First-principles data

GGA-PBE run on GaB4N3As2 (#160) finished: DOS within ~0.2 eV of EF = 0.046 states/eV per atom
GGA-PBEsol run on Mn2YBaO5 (#123), -1.2% uniaxial deformation along [001] (remark: not the ground state) finished: length of lattice vector a = 3.870 Å, lattice constant c = 7.295 Å, theoretical density = 6.325 g cm⁻³, mean nearest-neighbour (NN) spacing = 2.093 Å, shortest bond length from Mn to its first coordination sphere = 1.945 Å, longest Mn–neighbour distance in the first coordination sphere = 2.022 Å
r²SCAN run on Al2SiO5 (#63) (remark: doubtful: it includes the strain energy of another functional's geometry) finished: relative total energy (P-1 phase taken as zero) = 109.5 meV/atom
MACE-MPA-0 (machine-learned potential) run on ordered Sn0.5Si0.5O2 (#65), +2.25% shear, axes [001] and [010] finished: energy relative to the unstrained structure = 1.369 meV/atom, tangential stress = 1.907 GPa
r²SCAN run on β-brass (CuZn) (Pm-3m) finished: V/N = 12.6 Å3/atom [measured: volume = 12.77 Å³/atom (diffraction)]
DFT-LDA run on molybdenum disulphide, sheet, +0.8% in-plane uniaxial strain perpendicular to the shortest lattice vector (remark: without LO-TO splitting) finished: highest-frequency Γ mode without LO–TO splitting = 475 1/cm
B3LYP run on ordered Sn0.5Ge0.5Te (#166) finished: calculated VBM–CBM gap = 0.81 eV
rSCAN run on hexagonal nickel monosulfide, +2% biaxial strain parallel to (0001) finished: DOS within ~0.2 eV of EF = 0.635 states/eV per atom, ⟨vF⟩ = 3.555 10⁵ m/s, energy relative to the unstrained structure = 7.225 meV/atom, avg. in-plane stress (+ = tension) = 4.736 GPa
r²SCAN run on Mn3Ba2LiO6 (#69) finished: maximum atom-resolved spin moment = 3.230 μ_B
GGA-PBE run on TiO2 (P42/nmc) finished: V/N = 10.1 Å3/atom [measured: TiO2 (P42/mnm): volume = 10.39 Å³/atom (diffraction)]
SCAN run on NiAg2Co (#25), under 12 GPa pressure finished: magnetic moment per atom = 0.61 Bohr magnetons per atom
GGA-PBEsol run on Ga2InB2P5 (#119), -0.5% biaxial strain parallel to (001) finished: energy relative to the unstrained structure = 0.592 meV/atom, avg. in-plane stress (+ = tension) = -0.954 GPa
GGA-PBE run on W2NbS5Se, sheet, -1.5% uniaxial strain along the shortest lattice vector (remark: doubtful) finished: E_vac − EF = 5.74 eV
rSCAN run on TiW2 (#139) finished: DOS within ~0.2 eV of EF = 0.913 states/eV per atom, ⟨vF⟩ = 4.371 10⁵ m/s
HSE03 run on cubic PrO2, under 4 GPa pressure finished: magnetic moment per atom = 0.33 Bohr magnetons per atom
DFT-LDA run on ordered Ge0.5Si0.5O2 (#65), +3% biaxial strain parallel to (001) finished: static εr = 14.8
GGA-PBE run on Pd3Nb4P8 (#115), under 12 GPa pressure finished: DOS within ~0.4 eV of EF = 0.399 states/eV per atom
PET-OMat-S (machine-learned potential) run on NbVSiN (#160), under 1.5 GPa pressure finished: V/N = 12.7 Å3/atom
Stillinger-Weber (force field) run on Zn2Cd4S3Se3 (#156), (0001) in-plane biaxial strain of +1.5%, no out-of-plane cell relaxation finished: energy relative to the unstrained structure = 5.352 meV/atom, avg. in-plane stress (+ = tension) = 2.283 GPa
HSE run on Al2BiScO6 (#146) finished: calculated lowest direct bandgap = 4.195 eV
GGA-PBE run on Ti2YLaO6 (#123) finished: DOS within ~0.2 eV of EF = 0.392 states/eV per atom
PET-MAD-S 1.6+D3(BJ) (machine-learned potential) run on perovskite cesium cadmium fluoride, uniaxial [110] strain of +2%, laterally clamped finished: wavenumber of the lowest-lying optical phonon at the Brillouin zone centre (negative if imaginary) = 77.66 1/cm
AM05 run on lead monoxide, sheet (remark: without LO-TO splitting) finished: highest-frequency Γ mode without LO–TO splitting = 470 1/cm
PET-OMat-S (machine-learned potential) run on diindium pentatelluride (#87) finished: modulus of rigidity (Hill average) = 14.30 GPa, Hill Young's modulus EH = 32.55 GPa, single-crystal elastic constant C11 = 30.07 GPa, single-crystal elastic constant C12 = -4.07 GPa, single-crystal elastic constant C13 = 11.68 GPa, single-crystal elastic constant C33 = 54.71 GPa